DFT results

According to rev-vdW-DF2, Ti2CCl2 (P-3m1) has a volumetric mass density of 3.86 g/cm^3, a formation energy with respect to competing phases of -107 meV/atom and a density of states at the Fermi level of 0.34 per eV per atom.
According to PBE, ThSbAs (P4/nmm, tetragonal) has a volumetric mass density of 8.89 g/cm^3, a formation energy with respect to competing phases of -14 meV/atom, a cohesive energy E_c of 4.97 eV per atom and a density of states at the Fermi level of 0.36 per eV per atom.
According to PBE, intermetallic CsMgBi (P63/mmc, hexagonal) has a net magnetization of 0.0 μB per atom.
According to DD-r²SCANH with spin-orbit coupling, ordered TlTe0.5S1.5 (Pnma, orthorhombic) has a calculated electronic band gap of 1.8 eV. When TlTe0.5S1.5 (Pnma) is measured, the smallest direct gap is 1.61 eV (UV/Vis/NIR absorption).
At the r²SCAN+rVV10 level, AcICl3 (P-1, triclinic) shows a calculated electronic band gap of 1.9 eV.
According to PBE, the lanthanum iridium silicide La3Ir5Si (C2/m, monoclinic) has an atomic volume of 19 A^3/atom.
According to r2SCAN, zavaritskite (BiOF) (P4/nmm) has an E_form of -1.9 eV per atom.
According to r2SCAN, the lutetium uranium arsenide LuUAs2 (R-3m, rhombohedral) has a calculated electronic band gap of 0.0 eV.
At the r2SCAN level, KNaSeF6 (P21/m) shows an atomic volume of 17 A^3/atom.
According to r²SCAN+D4, CsCl-type HgTe has an atomic volume of 27 A^3/atom. When HgTe (F-43m) is measured, the volume is 33.85 Å³/atom (diffraction).
At the DD-r²SCANH with spin-orbit coupling level, the bismuth cadmium sulfide Bi2CdS4 (Fd-3m, cubic) shows a calculated electronic band gap of 1.6 eV.
According to r²SCAN+rVV10, Co3TeO6 (R3, rhombohedral) has a calculated electronic band gap of 0.5 eV.
At the HSE06 level, Os3As2P4 (Pnnm) shows a calculated electronic band gap of 1.3 eV.
According to PBEsol+DMFT at 600 K, paramagnetic, the cobalt molybdenum chloride CoMoCl5 (C2/m, monoclinic) (double counting: following, kelvin: 600) has a DMFT gap in the paramagnetic phase of 1.8 eV, a maximum single-axis long-lived local moment of the paramagnetic phase from DMFT of 2.9 μB and a max. local √⟨m_z²⟩ (DMFT) of 3.02 μB.
At the HSE06 level, MgInF3 (R-3) shows a calculated smallest direct gap of 3.43 eV.
According to PBE, the scandium magnesium silicide ScMg2Si2 (P4/mbm, tetragonal) has a volumetric mass density of 2.53 g/cm^3, a formation energy with respect to competing phases of 225 meV/atom, a cohesive energy E_c of 3.45 eV per atom and a density of states at the Fermi level of 0.49 per eV per atom.
At the r2SCAN level, K3OF (R3c, rhombohedral) shows an atomic volume of 23 A^3/atom.
According to r²SCAN+rVV10, PdSiBr7 (P-1, triclinic) has a volumetric mass density of 4.05 g/cm^3, a formation energy with respect to competing phases of 29 meV/atom and a cohesive energy E_c of 2.80 eV per atom.
At the HSE06 level, the cesium thallium oxide CsTlO2 (Pbca, orthorhombic) shows a calculated electronic band gap of 2.0 eV.
At the PBE level, half-Heusler MgLiSb shows an E_form of -0.4 eV per atom.
At the PBE level, perovskite VScO3 shows a calculated electronic band gap of 0.0 eV.
At the r²SCAN+rVV10 level, the calcium bismuth telluride CaBi2Te4 (R-3m, rhombohedral) shows a net magnetization of 0.0 μB per atom.
At the r2SCAN level, the magnesium ruthenium tin antimonide Mg2Ru5Sn2Sb (C2/m, monoclinic) shows a net magnetization of 0.0 μB per atom.
At the r²SCAN+rVV10 level, Pb5S4Br2 (C2/m, monoclinic) shows an E_form of -0.7 eV per atom.
At the PBE level, the cesium cobalt sulfide CsCo2S2 (I4/mmm, tetragonal) shows an E_form of -0.6 eV per atom.
At the a learned potential, on a structure that the potential relaxed and DFT didn't level, the nickel cobalt nitride NiCoN (P4/mmm, tetragonal) shows a volume after relaxation with a machine-learning interatomic potential instead of DFT of 9.24 A^3/atom, an energy of formation ΔE_f from a machine-learned interatomic potential at the geometry optimized with that potential rather than DFT of 0.099 eV per atom and a MLP-predicted formation energy with respect to competing phases for a structure relaxed by the MLP only, without DFT of 122 meV/atom.
At the PBE+D3 level, (S4N4)(SF2)4 (I-4) shows a net magnetization of 0.0 μB per atom.
At the DD-r²SCANH with spin-orbit coupling level, Sr2CaMoO6 (P21/c) shows a lowest direct band-to-band transition energy minus band gap in DD-r2SCANH of 0.04 eV.
At the r2SCAN level, H-LaBO3 shows an electronic dielectric permittivity ε_el (r2SCAN meta-GGA) of 3.48.
At the PBE level, cubic Cr2CuO4 shows a largest atom-resolved magnetic moment of 2.23 μB, a magnetization of 0.80 T, an absolute value of the spin polarization at E_F of 100 % and an energy gain of the FM state over the most stable alternative spin configuration of 17 meV per magnetic atom. As measured, Cr2CuO4 (Fddd) has an ordered moment of 2.61 μB (for Cr, 2 K, neutron powder diffraction). As measured, Cr2CuO4 (spinel) has a saturation moment per atom of 0.0729 μB.
According to r2SCAN, the potassium zinc sulfide K4ZnS3 (Cm, monoclinic) has an E_form of -1.2 eV per atom.
According to PBE, the lithium zirconium selenide Li2ZrSe3 (P63/mcm, hexagonal) has an E_form of -1.3 eV per atom.